Ag1 Pt1 (space group R$\bar{3}$m) (same cell size and shape as PtCu) was studied in DFT (PBEsol) (remark: without LO-TO splitting), where its ω$_{max}$(Γ) equals 309 cm⁻¹.
Mo3 N4 Ti1 (space group Pm$\bar{3}$m) was studied in DFT (PBEsol) (remark: without LO-TO splitting), where its ω$_{max}$(Γ) equals 456 cm⁻¹.
gallium antimonide (GaSb) was studied in DFT (PBEsol) (remark: without LO-TO splitting), where its ω$_{max}$(Γ) equals 220 cm⁻¹. Experimentally, it has a highest zone-centre phonon of 225.6 cm⁻¹ (zinc blende, Raman scattering).
Hg2 Mg1 Te3 (space group P3m1) was studied in PET-OMAD-S (machine-learned potential) (remark: without LO-TO splitting), where its ω$_{max}$(Γ) equals 242 cm⁻¹.
C1 Hf1 N1 Ti1 (space group P3m1) was studied in DFT (PBEsol) (remark: without LO-TO splitting), where its ω$_{max}$(Γ) equals 721 cm⁻¹.
Within PET-OMAD-S (machine-learned potential), nickeline (NiAs) (space group P63/mmc) (at 2 GPa) (remark: without LO-TO splitting) is found to have an ω$_{max}$(Γ) of 305 cm⁻¹.
Within DFT (PBEsol), chalcopyrite NaPN2 (space group I-42d) (+4.5% biaxial strain in the (001) plane) (remark: without LO-TO splitting) is found to have an ω$_{max}$(Γ) of 1042 cm⁻¹.
Ge1 Si2 Sn1 (space group Pmm2) ((001) plane strained biaxially by +2.25%, remaining dimensions unchanged) was studied in DFT (PBEsol) (remark: without LO-TO splitting), where its ω$_{max}$(Γ) equals 416 cm⁻¹.